Tl4Mg3MnF12 [Im-3m] by r²SCAN+U → atomic volume 14.0 Å³ per atom
Li5RuO5 [C2/m] by r²SCAN → atomic volume 9.2 Å³ per atom
SrLaPt [Pmmn] by r²SCAN+rVV10 → atomic volume 36.6 Å³ per atom
CoPt [C2/m] by r²SCAN → atomic volume 13.3 Å³ per atom [measured: CoPt (P4/mmm): volume = 13.34 Å³/atom (diffraction)]
Y3IrPt2In3 [P-62m] by r²SCAN → atomic volume 21.6 Å³ per atom
Sr2Cu(SeO3)2Cl2 [P21/c] by r²SCAN+U → atomic volume 16.3 Å³ per atom
Ra2BiCmO6 [C2/m] by r²SCAN → atomic volume 17.1 Å³ per atom
Na2CdUCl8 [P2/m] by r²SCAN+U → atomic volume 27.6 Å³ per atom
Mn4GeSiC2 [P-6m2] by r²SCAN → atomic volume 10.9 Å³ per atom
WMn4Al3 [P4/mmm] by r²SCAN → atomic volume 13.2 Å³ per atom
KPu(SO4)2 [P-1] by r²SCAN → atomic volume 13.2 Å³ per atom
Ta2AuAl [I4/mmm] by r²SCAN → atomic volume 16.8 Å³ per atom
GdCu4Au [F-43m] by r²SCAN → atomic volume 14.9 Å³ per atom
Ta6NbFe5 [Immm] by r²SCAN → atomic volume 14.9 Å³ per atom
CsKCuCl4 [P21/m] by r²SCAN+U+rVV10 → atomic volume 28.8 Å³ per atom
C13H11Cl2N3O3 [P21] by r²SCAN+rVV10 → atomic volume 10.1 Å³ per atom